Computed values

LDA run on CoIrSb2O8 in P-1, +0.75% biaxial strain in the (010) plane finished: calculated E_gap = 0.00 eV
OFR2 run on trigonal MnCo4Pd in P3m1, trigonal finished: calculated E_gap = 0.00 eV
HSE run on KNaThCl6 in Cm finished: calculated E_gap = 6.53 eV
HSE12s run on tetragonal Ni4Cu3 in I4/mmm, tetragonal, at the lattice parameters of Zn4Cu3 (remark: doubtful: it relaxed to a cell whose proportions differ from the given one's by over 8%) finished: calculated E_gap = 0.00 eV
LDA run on orthorhombic Cs2MgIBr3 in Immm, orthorhombic, at 1.5 GPa finished: calculated E_gap = 3.13 eV
HSE run on Y2SiCrO8 in I-4, on the lattice of Y2SiMoO8 finished: calculated E_gap = 2.20 eV
HSE run on monoclinic HfSn2S5Se in Cm, monoclinic finished: calculated E_gap = 1.38 eV
HSE06@PBE run on chalcopyrite LiGaTe2 finished: calculated E_gap = 2.39 eV; vs experiment: band gap = 2.41 eV
HSE run on monoclinic Pb2SnZnSe4 in Pm, monoclinic finished: calculated E_gap = 1.72 eV
HSEsol+SOC run on cubic LaCu3O4 in Pm-3n, cubic, at 8 GPa finished: calculated E_gap = 0.00 eV
v2-sregTM run on trigonal Ni2In3 in P-3m1, trigonal, under uniaxial strain of -0.75% in the [11-20] direction finished: calculated E_gap = 0.00 eV
HSE06+D3(BJ) run on triclinic C12H12Br2Cl2CuN2 in P-1, triclinic (remark: doubtful: the cells may be in different spin or electronic states, so their differences needn't come from the stated change) finished: calculated E_gap = 2.90 eV
HSE run on Ba2Au2Te2Se in C2/m, on the lattice of Ba2Ag2Te2Se finished: calculated E_gap = 1.39 eV
r²SCAN run on orthorhombic RuPt2NiAl4 in Cmmm, orthorhombic, +1% (010) biaxial strain finished: calculated E_gap = 0.00 eV
r²SCAN run on orthorhombic Ta3B4 in Immm, orthorhombic, +2.4% (001) biaxial strain finished: calculated E_gap = 0.00 eV
HSE run on trigonal CsMgIrCl6 in P312, trigonal finished: calculated E_gap = 3.91 eV